Simulation summary

## CaAg$_{10}$Ga$_2$ [Fmmm]
r2SCAN meta-GGA results
mean atomic volume: 18.4 Å³ per atom

## TiNiZn [Cmcm]
r2SCAN meta-GGA results
mean atomic volume: 13.4 Å³ per atom

## MgMn$_3$Pd$_{12}$ [P4/mmm]
r2SCAN meta-GGA results
mean atomic volume: 14.9 Å³ per atom

## KNa$_2$CuF$_8$ [P$\bar{1}$]
r2SCAN meta-GGA results
mean atomic volume: 13.1 Å³ per atom

## Mn$_3$CoP$_2$ [Pmc2$_1$]
r2SCAN meta-GGA results
mean atomic volume: 11.8 Å³ per atom

## Rb$_2$KWO$_3$F$_3$ [Fmm2]
r2SCAN meta-GGA results
mean atomic volume: 18.0 Å³ per atom

## RbGe [I41/acd]
r2SCAN meta-GGA results
mean atomic volume: 34.8 Å³ per atom
expt.: RbGe (P-43n): volume = 35.92 Å³/atom (296 K, diffraction)

## Sc$_2$FeRu$_2$Rh$_3$B$_2$ [Pbam]
r2SCAN meta-GGA results
mean atomic volume: 13.0 Å³ per atom

## Ta$_5$Ga$_2$Sb [Fmmm]
r2SCAN meta-GGA results
mean atomic volume: 17.3 Å³ per atom

## TlCaCrF$_6$ [Imma]
r2SCAN+U results
mean atomic volume: 15.5 Å³ per atom

## RbBiCrCl6 [C2]
r2SCAN+U+rVV10 results
mean atomic volume: 31.3 Å³ per atom

## CaScZn$_4$ [F$\bar{4}$3m]
r2SCAN meta-GGA results
mean atomic volume: 17.9 Å³ per atom